DFT results

DFT (r2SCAN) predicts that manganese incorporated on the zirconium sublattice in zirconium orthogermanate (C2/c) (1-in-4 replacement) has an energy of substitution of 7.8 eV.
rVV10 gives an atomically thin sheet of ditin trisulfide (P2_1/m) (2L) an ionization potential (IP) of 5.6 eV. Measurements on Sn2S3 (Pnma) find an ionisation energy of 4.66 eV (single crystal, XPS valence band edge and secondary electron cutoff).
DFT (PBEsol) predicts that a neutral missing copper atom (next to 9 Cu and 4 Pt) in PtAgCu3 (I4mm) (45-atom supercell, referenced to the pure elements) has a ΔEf of 1.2 eV.
hybrid DFT (HSE06) predicts that selenium incorporated on the iodine sublattice (5-fold site) in potassium iodoplatinate (P4/mnc) (1-in-24 replacement) has a net magnetic moment of the simulation cell (spin only) of 1 μ_B and a maximum local spin moment of 0.499 μ_B.
DFT (PBEsol) gives the (010) surface of CuAlSTe (Cc) (15.9 Å film) a surface energy σ of 0.4 J/m^2.
DFT (PBEsol) gives a thin film exposing the (110) face of Zr3NbPd2 (~10 Å slab cut parallel to {110} of the cubic parent structure, with Ni occupying the outermost Pd sites) a mean NN distance of 2.656 Å, a thickness excluding van der Waals radii of 7.243 Å and a distance from a substituted site to the nearest host atom in the film of 2.520 Å.
DFT (PBEsol) predicts that K2MnH6 (Fm-3m) has an E_f of -0.1 eV atom⁻¹.
DFT (r2SCAN) predicts that a (101)-oriented Y3Ru2Zn surface (P4/mmm) (12.9 Å slab) has a work function Φ of 3.4 eV.
HISS+SOC predicts that a (110)-oriented TaNbVW surface (F-43m) (11.2 Å slab) (remark: doubtful: it includes the strain energy of another functional's geometry) has a surface energy σ of 2.8 J/m^2.
hybrid DFT (HSE06) predicts that In substituting for Pd in BaPdGa6 (P4/mmm) (1 in 4) has a mean density of states in a window of roughly ±0.4 eV centred on EF of 0.257 states/eV per atom.
HSE12s gives YTiCu3Pd3 (Pm) a mean density of states in a window of roughly ±0.4 eV centred on EF of 0.446 states/eV per atom.
HISS gives ordered CaLaAg4Si3.5Ge0.5 (I4/mmm) (small pair separation) a mean density of states in a window of roughly ±0.4 eV centred on EF of 0.219 states/eV per atom.
PET-OMat-S (machine-learned potential) predicts that Fe3Co2Pt7Ni2 (P4/mmm) has a bulk modulus K of 167 GPa.
OFR2 gives a neutral missing selenium atom (site 1 of 8) in ordered Ta0.5Nb0.5WSe4 (P3m1) (36-atom supercell, referenced to the pure elements) (remark: doubtful: it includes the strain energy of another functional's geometry) a ΔEf of 2.5 eV.
hybrid DFT (HSE06) predicts that a (110)-oriented TaIr surface (P4/mmm) (8.1 Å slab) (remark: doubtful: it includes the strain energy of another functional's geometry) has a surface energy σ of 3.3 J/m^2.
PET-OMAD-S (machine-learned potential) gives La3B4 (Immm) a minimum optical phonon frequency ω_min at the Γ point (imaginary modes negative) of 37.99 cm⁻¹.